Relaxed structures from a DFT study of Ag on B's site in BN (F-43m)

They can include metastable forms and reference structures, such as a clean host or a free molecule. Learned potentials proposed many of the starting structures, and made any amorphous part.

A periodic cell (AgB63N64, charge -2), relaxed in HSE06:
128
Lattice="-7.2194 0 7.2194 0 7.2194 7.2194 -7.2194 7.2194 0" pbc="T T T"
N -2.706 2.705 2.705
N -4.514 4.513 2.705
N -6.321 6.321 2.714
N -8.118 8.117 2.714
B -3.61 3.609 3.61
B -5.421 5.42 3.607
B -7.219 7.219 3.605
B -9.018 9.017 3.608
N -4.513 2.705 4.512
N -6.316 4.513 4.512
N -2.706 4.513 4.512
N -8.123 6.315 4.514
N -4.513 6.316 4.512
N -9.925 8.122 4.513
N -6.316 8.123 4.514
N -8.123 9.925 4.513
B -5.42 3.607 5.421
B -7.22 5.412 5.413
B -3.606 5.421 5.422
B -9.026 7.218 5.414
B -5.413 7.22 5.414
B -10.832 9.017 5.422
B -7.218 9.025 5.414
B -9.018 10.832 5.422
N -6.321 2.715 6.32
N -8.123 4.515 6.315
N -4.513 4.513 6.315
N -9.923 6.315 6.315
N -6.317 6.317 6.317
N -2.714 6.32 6.32
N -11.724 8.117 6.32
N -8.121 8.121 6.317
N -4.515 8.123 6.315
N -9.925 9.925 6.315
N -6.316 9.923 6.315
N -8.118 11.723 6.32
B -7.219 3.603 7.22
B -9.026 5.412 7.219
B -5.413 5.412 7.221
B -10.835 7.219 7.221
B -7.219 7.219 7.22
B -3.604 7.219 7.221
B -9.026 9.026 7.222
B -5.413 9.025 7.219
B -10.829 10.828 7.229
B -7.22 10.834 7.221
B -12.61 9.048 7.264
B -9.048 12.608 7.265
N -8.117 2.715 8.117
N -9.925 4.513 8.122
N -6.315 4.515 8.122
N -11.724 6.321 8.116
N -8.121 6.317 8.12
N -4.515 6.315 8.122
N -9.923 8.122 8.122
N -6.318 8.12 8.12
N -2.714 8.117 8.117
N -8.123 9.923 8.122
N -4.513 9.925 8.122
N -11.694 9.963 8.122
N -9.964 11.693 8.122
N -6.321 11.723 8.117
N -13.322 8.337 8.339
N -8.336 13.32 8.339
B -9.018 3.607 9.019
B -10.832 5.42 9.019
B -7.218 5.412 9.027
B -9.026 7.22 9.027
B -5.413 7.218 9.027
B -12.611 7.262 9.049
B -14.396 9.046 9.049
B -10.824 9.03 9.033
B -7.22 9.026 9.027
B -3.607 9.017 9.018
B -12.627 10.834 9.033
B -9.031 10.823 9.033
B -5.421 10.831 9.018
B -10.834 12.627 9.033
B -7.263 12.61 9.049
B -9.047 14.394 9.049
N -8.123 4.513 9.924
N -9.925 6.316 9.924
N -6.316 6.315 9.923
N -8.123 8.123 9.922
N -4.513 8.122 9.924
N -9.927 9.927 9.927
N -6.316 9.925 9.924
N -11.731 11.73 9.927
N -11.694 8.122 9.964
N -13.536 9.964 9.964
N -8.123 11.693 9.964
N -9.965 13.535 9.964
B -9.018 5.42 10.832
B -10.83 7.228 10.83
B -7.219 7.219 10.836
B -12.627 9.031 10.836
B -9.031 9.031 10.825
B -5.421 9.017 10.832
B -14.429 10.828 10.83
B -10.829 10.828 10.83
B -7.229 10.829 10.83
B -12.627 12.626 10.825
B -9.031 12.626 10.836
B -10.828 14.429 10.83
N -8.118 6.32 11.723
N -9.965 8.122 11.692
N -6.321 8.117 11.723
N -11.73 9.927 11.73
N -8.123 9.964 11.693
N -13.535 11.693 11.692
N -9.927 11.73 11.73
N -11.693 13.535 11.693
B -9.049 7.264 12.61
B -10.834 9.031 12.628
B -7.263 9.048 12.611
B -12.626 10.823 12.628
B -9.032 10.834 12.628
B -14.394 12.608 12.611
B -10.823 12.626 12.628
B -12.609 14.394 12.61
N -8.342 8.343 13.318
N -13.316 13.314 13.318
N -9.965 9.965 13.535
N -11.692 11.692 13.534
Ag -7.219 7.219 14.428
B -9.047 9.047 14.396
B -10.829 10.828 14.429
B -12.61 12.609 14.396

A periodic cell (AgB63N64, charge -1, net moment 1 μB), relaxed in HSE06 with forces of up to 0.28 eV/Å left:
128
Lattice="-7.2194 0 7.2194 0 7.2194 7.2194 -7.2194 7.2194 0" pbc="T T T"
N -2.707 2.706 2.706
N -4.513 4.511 2.706
N -6.317 6.315 2.72
N -8.122 8.12 2.72
B -3.61 3.608 3.611
B -5.414 5.412 3.616
B -7.22 7.218 3.614
B -3.611 7.221 3.609
B -9.025 9.023 3.615
B -5.409 9.028 3.618
N -4.514 2.705 4.513
N -6.315 4.511 4.515
N -2.705 4.513 4.513
N -8.124 6.314 4.514
N -4.512 6.314 4.515
N -9.927 8.122 4.515
N -6.315 8.122 4.515
N -8.124 9.925 4.514
B -5.418 3.605 5.419
B -7.22 5.411 5.416
B -3.606 5.416 5.42
B -9.027 7.217 5.417
B -5.413 7.218 5.417
B -10.833 9.019 5.419
B -7.22 9.025 5.417
B -9.021 10.83 5.419
N -6.324 2.708 6.32
N -8.125 4.512 6.314
N -4.514 4.511 6.317
N -9.927 6.313 6.313
N -6.318 6.316 6.317
N -2.708 6.322 6.32
N -11.732 8.113 6.32
N -8.122 8.12 6.317
N -4.512 8.123 6.314
N -9.927 9.924 6.317
N -6.314 9.924 6.313
N -8.116 11.727 6.32
B -7.223 3.606 7.221
B -9.027 5.412 7.219
B -5.414 5.413 7.222
B -10.834 7.215 7.221
B -7.22 7.218 7.221
B -3.605 7.221 7.221
B -12.613 9.046 7.245
B -9.025 9.023 7.221
B -5.413 9.024 7.22
B -10.83 10.828 7.222
B -7.217 10.83 7.221
B -9.045 12.609 7.248
N -8.121 2.712 8.117
N -9.927 4.512 8.121
N -6.316 4.512 8.122
N -11.728 6.318 8.117
N -8.123 6.316 8.119
N -4.513 6.314 8.122
N -9.927 8.122 8.122
N -6.317 8.12 8.119
N -2.711 8.119 8.117
N -11.708 9.95 8.123
N -8.124 9.923 8.122
N -4.513 9.924 8.12
N -9.952 11.704 8.123
N -6.319 11.723 8.117
N -13.357 8.307 8.34
N -8.305 13.346 8.346
B -9.023 3.609 9.02
B -10.83 5.415 9.021
B -7.22 5.413 9.025
B -9.025 7.218 9.025
B -5.414 7.218 9.025
B -10.823 9.026 9.032
B -7.219 9.023 9.025
B -3.61 9.021 9.021
B -12.632 10.835 9.032
B -9.028 10.82 9.032
B -5.417 10.827 9.02
B -10.837 12.629 9.032
B -12.603 7.238 9.064
B -14.42 9.058 9.066
B -7.242 12.597 9.066
B -9.057 14.414 9.066
N -8.124 4.512 9.922
N -9.927 6.315 9.922
N -6.314 6.313 9.921
N -8.125 8.123 9.921
N -4.513 8.121 9.922
N -9.928 9.926 9.922
N -6.316 9.924 9.923
N -11.732 11.729 9.922
N -11.701 8.119 9.956
N -13.538 9.957 9.958
N -8.121 11.697 9.958
N -9.959 13.535 9.958
B -9.02 5.418 10.829
B -7.219 7.218 10.828
B -9.032 9.031 10.821
B -5.419 9.018 10.828
B -14.436 10.827 10.828
B -10.83 10.827 10.828
B -7.223 10.829 10.827
B -12.627 12.625 10.821
B -9.031 12.626 10.838
B -10.828 14.433 10.828
N -8.118 6.32 11.718
N -9.964 8.12 11.69
N -6.321 8.117 11.718
N -11.733 9.924 11.727
N -8.121 9.966 11.686
N -13.538 11.691 11.688
N -9.927 11.73 11.728
N -11.693 13.535 11.689
B -9.053 7.264 12.597
B -10.835 9.031 12.626
B -7.265 9.056 12.594
B -12.627 10.822 12.626
B -9.032 10.833 12.625
B -14.395 12.601 12.595
B -10.825 12.624 12.625
B -12.605 14.391 12.595
N -8.334 8.342 13.318
N -13.323 13.316 13.318
N -9.967 9.965 13.533
N -11.694 11.691 13.533
Ag -7.223 7.215 14.417
B -9.055 9.056 14.392
B -10.83 10.828 14.43
B -12.605 12.601 14.393

A periodic cell (AgB63N64, charge +4), relaxed in HSE06 with forces of up to 0.14 eV/Å left:
128
Lattice="-7.2194 0 7.2194 0 7.2194 7.2194 -7.2194 7.2194 0" pbc="T T T"
B -1.859 1.862 0.009
B -3.61 3.61 0.016
B -5.361 5.357 0.011
Ag -7.219 7.219 0.055
B -3.62 1.814 1.813
B -5.404 3.597 1.812
B -1.815 3.62 1.812
B -3.599 5.403 1.812
B -1.865 0.015 1.855
B -0.01 1.869 1.858
B -7.209 5.35 1.857
B -5.355 7.204 1.855
N -2.707 2.708 2.703
N -4.513 4.511 2.702
N -6.321 6.32 2.702
N -8.116 8.117 2.701
B -3.612 0.029 3.613
B -5.403 1.814 3.596
B -1.816 1.814 3.615
B -7.19 3.607 3.612
B -3.61 3.609 3.605
B -0.029 3.612 3.613
B -9.026 5.409 3.634
B -5.403 5.403 3.617
B -1.815 5.403 3.596
B -7.219 7.218 3.622
B -3.608 7.188 3.613
B -5.412 9.028 3.634
N -4.511 2.708 4.506
N -6.313 4.51 4.509
N -2.708 4.51 4.506
N -8.121 6.316 4.51
N -4.512 6.313 4.509
N -9.926 8.124 4.508
N -6.317 8.122 4.51
N -8.125 9.927 4.508
B -5.369 0.028 5.361
B -3.599 1.815 5.399
B -7.191 1.853 5.361
B -9.026 3.624 5.42
B -5.403 3.621 5.401
B -1.817 3.597 5.401
B -10.812 5.409 5.419
B -7.215 5.417 5.418
B -3.62 5.402 5.4
B -0.03 5.367 5.362
B -9.02 7.221 5.418
B -5.418 7.216 5.418
B -1.85 7.191 5.361
B -7.223 9.02 5.418
B -3.626 9.028 5.419
B -5.412 10.814 5.42
N -6.315 2.711 6.314
N -8.121 4.512 6.316
N -4.511 4.511 6.311
N -9.927 6.317 6.315
N -6.316 6.315 6.315
N -2.712 6.316 6.313
N -11.727 8.122 6.314
N -8.123 8.122 6.315
N -4.511 8.121 6.315
N -9.929 9.926 6.31
N -6.317 9.925 6.315
N -8.124 11.726 6.314
B -5.357 1.861 7.189
B -7.217 3.628 7.219
B -3.609 3.61 7.177
B -9.021 5.418 7.223
B -5.418 5.418 7.217
B -1.862 5.358 7.188
B -10.812 7.219 7.219
B -7.219 7.218 7.219
B -3.626 7.218 7.219
B -9.021 9.019 7.216
B -5.418 9.019 7.223
B -7.221 10.809 7.218
N -8.117 2.709 8.116
N -9.927 4.511 8.122
N -6.315 4.512 8.122
N -11.731 6.32 8.116
N -8.122 6.316 8.122
N -4.511 6.314 8.122
N -9.928 8.124 8.122
N -6.317 8.121 8.122
N -2.707 8.118 8.115
N -8.124 9.925 8.123
N -4.511 9.925 8.121
N -11.699 9.959 8.145
N -9.957 11.7 8.145
N -6.321 11.727 8.116
N -13.316 8.345 8.316
N -8.342 13.312 8.316
B -5.414 3.635 9.031
B -7.223 5.419 9.021
B -3.634 5.413 9.031
B -9.021 7.215 9.02
B -5.418 7.222 9.02
B -10.805 9.024 9.031
B -7.216 9.018 9.021
B -9.025 10.803 9.031
N -8.124 4.511 9.926
N -9.927 6.314 9.925
N -6.316 6.316 9.927
N -8.123 8.122 9.927
N -4.511 8.123 9.925
N -9.925 9.924 9.933
N -6.315 9.926 9.927
N -11.733 11.732 9.932
N -11.702 8.138 9.956
N -13.521 9.961 9.96
N -8.137 11.697 9.958
N -9.956 13.518 9.956
B -5.415 5.415 10.814
B -7.219 7.219 10.81
B -9.024 9.022 10.814
B -10.829 10.829 10.835
N -8.123 6.317 11.725
N -9.948 8.136 11.711
N -6.316 8.122 11.726
N -11.731 9.928 11.737
N -8.137 9.944 11.713
N -13.521 11.714 11.715
N -9.926 11.728 11.737
N -11.71 13.52 11.712
N -8.298 8.301 13.341
N -13.359 13.356 13.34
N -9.95 9.95 13.531
N -11.71 11.709 13.531

A periodic cell (AgB63N64, charge +3, net moment 1 μB), relaxed in HSE06:
128
Lattice="-7.2194 0 7.2194 0 7.2194 7.2194 -7.2194 7.2194 0" pbc="T T T"
B -1.869 1.87 0.004
B -3.609 3.61 0.015
B -5.348 5.349 0.004
Ag -7.219 7.22 0.007
B -3.619 1.815 1.815
B -5.405 3.599 1.816
B -1.812 3.62 1.815
B -3.599 5.405 1.815
B -1.86 0.015 1.851
B -0.01 1.863 1.853
B -7.207 5.356 1.853
B -5.357 7.204 1.851
N -2.707 2.708 2.707
N -4.51 4.511 2.707
N -6.321 6.321 2.704
N -8.116 8.118 2.704
B -3.61 0.022 3.612
B -5.407 1.812 3.607
B -1.812 1.815 3.617
B -7.198 3.608 3.612
B -3.609 3.609 3.61
B -0.019 3.612 3.612
B -9.025 5.412 3.631
B -5.405 5.404 3.617
B -1.81 5.408 3.607
B -7.218 7.219 3.622
B -3.607 7.197 3.612
B -5.411 9.027 3.631
N -4.51 2.708 4.511
N -6.314 4.513 4.511
N -2.707 4.512 4.511
N -8.121 6.317 4.511
N -4.513 6.314 4.51
N -9.924 8.124 4.51
N -6.316 8.121 4.511
N -8.122 9.926 4.511
B -5.359 0.009 5.365
B -3.599 1.813 5.404
B -7.213 1.86 5.364
B -9.028 3.629 5.417
B -5.406 3.619 5.404
B -1.811 3.601 5.404
B -10.808 5.41 5.418
B -7.216 5.418 5.419
B -3.618 5.407 5.404
B -0.004 5.359 5.364
B -9.019 7.222 5.419
B -5.417 7.217 5.419
B -1.858 7.211 5.365
B -7.221 9.02 5.419
B -3.628 9.03 5.418
B -5.408 10.809 5.418
N -6.318 2.713 6.317
N -8.12 4.514 6.317
N -4.511 4.513 6.312
N -9.923 6.318 6.317
N -6.315 6.317 6.316
N -2.711 6.319 6.317
N -11.725 8.12 6.317
N -8.121 8.122 6.316
N -4.514 8.121 6.317
N -9.925 9.927 6.312
N -6.317 9.924 6.317
N -8.118 11.726 6.318
B -5.362 1.856 7.191
B -7.219 3.627 7.222
B -3.609 3.61 7.184
B -9.019 5.418 7.226
B -5.417 5.419 7.218
B -1.855 5.363 7.191
B -10.811 7.218 7.221
B -7.218 7.219 7.222
B -3.626 7.221 7.221
B -9.019 9.019 7.218
B -5.417 9.021 7.226
B -7.217 10.812 7.222
N -8.12 2.713 8.118
N -9.924 4.513 8.125
N -6.315 4.515 8.122
N -11.724 6.318 8.118
N -8.12 6.317 8.123
N -4.513 6.317 8.122
N -9.923 8.121 8.122
N -6.317 8.121 8.123
N -2.712 8.121 8.119
N -8.121 9.923 8.122
N -4.512 9.926 8.125
N -11.703 9.954 8.143
N -9.953 11.704 8.142
N -6.317 11.726 8.118
N -13.331 8.325 8.313
N -8.325 13.333 8.312
B -5.415 3.634 9.03
B -7.222 5.419 9.025
B -3.632 5.415 9.029
B -9.018 7.215 9.025
B -5.418 7.223 9.024
B -10.804 9.023 9.029
B -7.214 9.02 9.025
B -9.022 10.805 9.03
N -8.123 4.514 9.928
N -9.924 6.314 9.928
N -6.316 6.318 9.928
N -8.12 8.121 9.928
N -4.512 8.124 9.928
N -9.924 9.925 9.928
N -6.313 9.925 9.929
N -11.732 11.732 9.928
N -11.703 8.135 9.952
N -13.523 9.954 9.953
N -8.133 11.704 9.953
N -9.953 13.523 9.952
B -5.413 5.413 10.813
B -7.218 7.219 10.82
B -9.024 9.026 10.813
B -10.828 10.829 10.831
N -8.117 6.321 11.737
N -9.951 8.136 11.708
N -6.32 8.118 11.736
N -11.73 9.927 11.732
N -8.133 9.954 11.708
N -13.523 11.704 11.708
N -9.926 11.732 11.732
N -11.705 13.522 11.708
N -8.33 8.331 13.353
N -13.326 13.328 13.353
N -9.957 9.959 13.532
N -11.699 11.7 13.532

A periodic cell (AgB63N64, charge +4), relaxed in HSE06 with forces of up to 0.12 eV/Å left:
128
Lattice="-7.2194 0 7.2194 0 7.2194 7.2194 -7.2194 7.2194 0" pbc="T T T"
B -0.016 1.859 1.85
B -1.816 3.617 1.807
B -3.603 5.404 1.807
B -5.362 7.199 1.848
N -2.712 2.705 2.707
N -4.515 4.508 2.707
N -6.324 6.316 2.701
N -8.122 8.116 2.701
B -3.614 0.017 3.607
B -1.817 1.81 3.612
B -7.206 3.606 3.607
B -3.613 3.606 3.605
B -0.021 3.607 3.607
B -9.031 5.407 3.622
B -5.41 5.403 3.611
B -1.815 5.405 3.601
B -7.223 7.216 3.614
B -3.613 7.196 3.606
B -5.416 9.025 3.622
N -4.515 2.705 4.511
N -6.319 4.511 4.51
N -2.712 4.508 4.511
N -8.125 6.314 4.508
N -4.519 6.312 4.51
N -9.927 8.12 4.51
N -6.321 8.118 4.508
N -8.127 9.921 4.51
B -5.363 0.005 5.361
B -3.604 1.81 5.4
B -7.219 1.857 5.36
B -5.41 3.616 5.4
B -1.817 3.596 5.4
B -7.222 5.415 5.408
B -3.623 5.403 5.401
B -0.008 5.355 5.36
B -9.025 7.217 5.408
B -5.422 7.215 5.408
B -1.863 7.208 5.361
B -7.225 9.017 5.408
B -3.632 9.028 5.407
B -5.412 10.807 5.406
N -6.324 2.709 6.316
N -8.126 4.511 6.316
N -4.518 4.511 6.312
N -9.928 6.313 6.316
N -6.322 6.314 6.317
N -2.717 6.316 6.315
N -11.729 8.116 6.316
N -8.125 8.118 6.317
N -4.518 8.119 6.316
N -9.928 9.921 6.312
N -6.32 9.922 6.316
N -8.123 11.723 6.315
B -5.367 1.853 7.189
B -7.224 3.623 7.215
B -3.614 3.606 7.184
B -9.024 5.415 7.212
B -5.422 5.415 7.212
B -1.861 5.36 7.189
B -10.816 7.215 7.215
B -7.223 7.216 7.208
B -3.63 7.217 7.215
Ag -0.004 7.216 7.213
B -9.024 9.017 7.212
B -5.422 9.017 7.212
B -1.873 9.086 7.216
B -7.223 10.81 7.215
B -3.614 10.826 7.22
B -5.354 12.566 7.216
N -8.126 2.71 8.117
N -9.93 4.509 8.125
N -6.321 4.511 8.122
N -11.729 6.312 8.117
N -8.126 6.313 8.126
N -4.517 6.314 8.123
N -9.929 8.118 8.123
N -6.321 8.119 8.126
N -2.717 8.12 8.117
N -8.126 9.922 8.123
N -4.517 9.923 8.125
N -11.709 9.95 8.139
N -9.957 11.701 8.139
N -6.32 11.722 8.117
N -13.341 8.316 8.307
N -8.325 13.336 8.307
B -5.417 3.629 9.027
B -7.224 5.415 9.016
B -3.636 5.41 9.026
B -9.023 7.215 9.016
B -5.423 7.217 9.016
B -10.811 9.023 9.026
B -7.222 9.017 9.016
B -3.624 9.028 9.026
B -9.029 10.804 9.027
B -5.411 10.815 9.026
B -1.865 7.233 9.068
B -7.211 12.573 9.069
N -8.127 4.51 9.929
N -9.93 6.312 9.929
N -6.32 6.313 9.93
N -11.71 8.131 9.948
N -8.127 8.119 9.93
N -4.517 8.121 9.929
N -13.53 9.949 9.948
N -9.93 9.923 9.925
N -6.319 9.922 9.929
N -11.736 11.729 9.925
N -8.136 11.702 9.948
N -9.956 13.521 9.948
B -5.415 5.406 10.809
B -7.223 7.216 10.816
B -9.031 9.026 10.81
B -5.413 9.027 10.821
B -10.833 10.826 10.825
N -8.122 6.316 11.735
N -9.958 8.131 11.706
N -6.324 8.115 11.735
N -11.737 9.922 11.728
N -8.137 9.951 11.705
N -13.529 11.7 11.705
N -9.929 11.729 11.728
N -11.708 13.52 11.706
B -9.034 10.844 12.626
B -10.815 12.623 12.626
N -8.336 8.328 13.346
N -13.33 13.324 13.346
N -9.962 9.955 13.531
N -11.704 11.697 13.531

A periodic cell (AgB63N64, charge +3, net moment 1 μB), relaxed in DD-RSH-CAM:
128
Lattice="-7.2194 0 7.2194 0 7.2194 7.2194 -7.2194 7.2194 0" pbc="T T T"
B -1.871 1.872 0.005
B -3.608 3.61 0.014
B -5.346 5.347 0.005
Ag -7.219 7.22 0.005
B -3.62 1.815 1.816
B -5.405 3.599 1.816
B -1.813 3.62 1.816
B -3.598 5.405 1.816
B -1.862 0.017 1.853
B -0.012 1.865 1.854
B -7.206 5.354 1.855
B -5.355 7.202 1.853
N -2.707 2.708 2.707
N -4.51 4.511 2.707
N -6.321 6.321 2.702
N -8.116 8.118 2.703
B -3.61 0.022 3.613
B -5.406 1.812 3.607
B -1.812 1.815 3.618
B -7.199 3.608 3.612
B -3.609 3.609 3.611
B -0.018 3.612 3.612
B -9.026 5.411 3.631
B -5.405 5.404 3.618
B -1.81 5.408 3.607
B -7.219 7.219 3.622
B -3.607 7.197 3.613
B -5.411 9.027 3.631
N -4.51 2.708 4.511
N -6.314 4.513 4.511
N -2.707 4.511 4.511
N -8.121 6.317 4.51
N -4.513 6.314 4.51
N -9.923 8.125 4.51
N -6.316 8.121 4.51
N -8.122 9.926 4.511
B -5.356 0.008 5.362
B -3.599 1.813 5.404
B -7.213 1.862 5.362
B -9.029 3.63 5.417
B -5.405 3.619 5.404
B -1.812 3.601 5.404
B -10.807 5.409 5.418
B -7.216 5.419 5.419
B -3.618 5.407 5.404
B -0.004 5.357 5.362
B -9.019 7.222 5.419
B -5.417 7.217 5.419
B -1.861 7.211 5.363
B -7.221 9.02 5.419
B -3.629 9.03 5.418
B -5.408 10.808 5.417
N -6.319 2.711 6.317
N -8.12 4.514 6.317
N -4.512 4.513 6.311
N -9.923 6.318 6.317
N -6.315 6.317 6.316
N -2.71 6.319 6.318
N -11.727 8.12 6.317
N -8.121 8.122 6.317
N -4.514 8.121 6.317
N -9.925 9.927 6.311
N -6.317 9.924 6.317
N -8.117 11.727 6.318
B -5.361 1.857 7.19
B -7.219 3.627 7.222
B -3.609 3.61 7.184
B -9.019 5.418 7.226
B -5.417 5.42 7.219
B -1.856 5.362 7.189
B -10.811 7.218 7.221
B -7.218 7.219 7.222
B -3.626 7.221 7.221
B -9.019 9.019 7.218
B -5.417 9.021 7.226
B -7.217 10.812 7.223
N -8.12 2.712 8.117
N -9.924 4.513 8.125
N -6.315 4.515 8.122
N -11.725 6.318 8.118
N -8.121 6.317 8.123
N -4.512 6.317 8.123
N -9.924 8.122 8.123
N -6.317 8.122 8.123
N -2.711 8.121 8.119
N -8.122 9.924 8.122
N -4.512 9.927 8.125
N -11.704 9.954 8.143
N -9.952 11.704 8.143
N -6.317 11.727 8.118
N -13.328 8.326 8.315
N -8.327 13.332 8.315
B -5.415 3.634 9.031
B -7.222 5.42 9.025
B -3.633 5.415 9.031
B -9.018 7.215 9.025
B -5.418 7.223 9.024
B -10.803 9.024 9.031
B -7.214 9.02 9.025
B -9.022 10.804 9.031
N -8.124 4.514 9.928
N -9.924 6.314 9.928
N -6.316 6.318 9.928
N -8.12 8.121 9.928
N -4.512 8.124 9.928
N -9.924 9.925 9.928
N -6.313 9.925 9.929
N -11.732 11.733 9.928
N -11.703 8.135 9.952
N -13.524 9.953 9.952
N -8.133 11.704 9.952
N -9.952 13.523 9.951
B -5.413 5.412 10.813
B -7.218 7.219 10.82
B -9.024 9.026 10.813
B -10.828 10.829 10.831
N -8.116 6.321 11.738
N -9.952 8.135 11.707
N -6.32 8.118 11.738
N -11.731 9.926 11.732
N -8.132 9.954 11.708
N -13.524 11.704 11.708
N -9.925 11.732 11.731
N -11.704 13.522 11.707
N -8.336 8.336 13.349
N -13.32 13.322 13.349
N -9.957 9.959 13.533
N -11.699 11.7 13.533

A periodic cell (AgB63N64, charge +2, net moment 2 μB), relaxed in DD-RSH-CAM with forces of up to 0.27 eV/Å left:
128
Lattice="-7.2194 0 7.2194 0 7.2194 7.2194 -7.2194 7.2194 0" pbc="T T T"
B -3.61 3.609 0.007
B -3.619 1.811 1.812
B -5.408 3.6 1.812
B -1.812 3.616 1.812
B -3.603 5.406 1.812
B -1.854 0.015 1.853
B -7.207 5.364 1.854
B -5.356 7.219 1.866
B -7.217 9.082 1.866
N -2.71 2.706 2.707
N -4.513 4.509 2.707
N -6.318 6.318 2.71
N -8.12 8.121 2.71
B -3.609 0.014 3.61
B -5.41 1.81 3.604
B -1.812 1.812 3.62
B -7.207 3.609 3.611
B -3.611 3.608 3.611
B -0.009 3.61 3.613
B -9.026 5.411 3.627
B -5.408 5.406 3.619
B -1.812 5.406 3.602
B -7.219 7.219 3.624
B -3.609 7.208 3.612
B -5.41 9.029 3.63
N -4.514 2.705 4.512
N -6.315 4.51 4.512
N -2.709 4.509 4.512
N -8.123 6.315 4.512
N -4.513 6.312 4.512
N -9.928 8.123 4.512
N -6.316 8.122 4.513
N -8.125 9.925 4.512
B -3.604 1.809 5.409
B -9.029 3.626 5.413
B -5.41 3.614 5.41
B -1.812 3.6 5.408
B -10.812 5.408 5.413
B -7.218 5.415 5.419
B -3.619 5.406 5.408
B -9.023 7.22 5.419
B -5.417 7.216 5.419
B -1.863 7.218 5.357
B -7.222 9.021 5.419
B -3.626 9.029 5.412
B -5.409 10.813 5.412
B -7.219 12.575 5.358
N -6.322 2.704 6.32
N -8.123 4.511 6.316
N -4.513 4.51 6.315
N -9.927 6.315 6.316
N -6.318 6.315 6.316
N -2.711 6.317 6.316
N -11.733 8.116 6.32
N -8.123 8.12 6.316
N -4.513 8.122 6.315
N -9.928 9.925 6.315
N -6.316 9.925 6.315
N -8.12 11.727 6.316
Ag -7.197 0.023 7.214
B -5.367 1.851 7.216
B -7.223 3.619 7.223
B -3.608 3.61 7.201
B -9.023 5.416 7.224
B -5.419 5.417 7.219
B -1.847 5.373 7.199
B -10.819 7.216 7.223
B -7.22 7.218 7.221
B -3.622 7.22 7.221
B -9.021 9.019 7.219
B -5.417 9.021 7.224
B -1.864 9.08 7.215
B -7.218 10.816 7.221
B -5.358 12.574 7.215
N -8.12 2.707 8.119
N -9.927 4.511 8.123
N -6.317 4.512 8.121
N -11.731 6.317 8.119
N -8.123 6.315 8.121
N -4.513 6.315 8.122
N -9.926 8.121 8.121
N -6.318 8.12 8.121
N -2.711 8.122 8.119
N -8.123 9.925 8.122
N -4.512 9.926 8.123
N -11.706 9.952 8.134
N -9.946 11.711 8.132
N -6.317 11.728 8.119
N -13.336 8.32 8.347
N -8.301 13.358 8.301
B -5.414 3.628 9.031
B -7.223 5.417 9.023
B -3.626 5.414 9.029
B -9.022 7.215 9.023
B -5.418 7.221 9.023
B -10.81 9.025 9.032
B -7.217 9.02 9.023
B -9.023 10.813 9.029
N -8.124 4.511 9.925
N -9.927 6.313 9.925
N -6.316 6.315 9.925
N -8.123 8.121 9.925
N -4.513 8.123 9.927
N -9.924 9.927 9.925
N -6.316 9.925 9.926
N -11.73 11.733 9.925
N -8.127 11.709 9.949
N -9.949 13.529 9.949
N -11.698 8.126 9.958
N -13.532 9.959 9.958
B -5.411 5.409 10.812
B -7.221 7.217 10.818
B -9.029 9.027 10.812
B -10.827 10.83 10.83
N -8.121 6.317 11.726
N -9.955 8.126 11.7
N -6.321 8.118 11.73
N -11.731 9.928 11.731
N -8.129 9.952 11.704
N -13.532 11.703 11.701
N -9.925 11.732 11.731
N -11.705 13.527 11.704
B -5.362 7.218 12.58
B -7.222 9.076 12.58
N -8.345 8.322 13.33
N -13.336 13.314 13.331
N -9.955 9.956 13.534
N -11.701 11.703 13.534
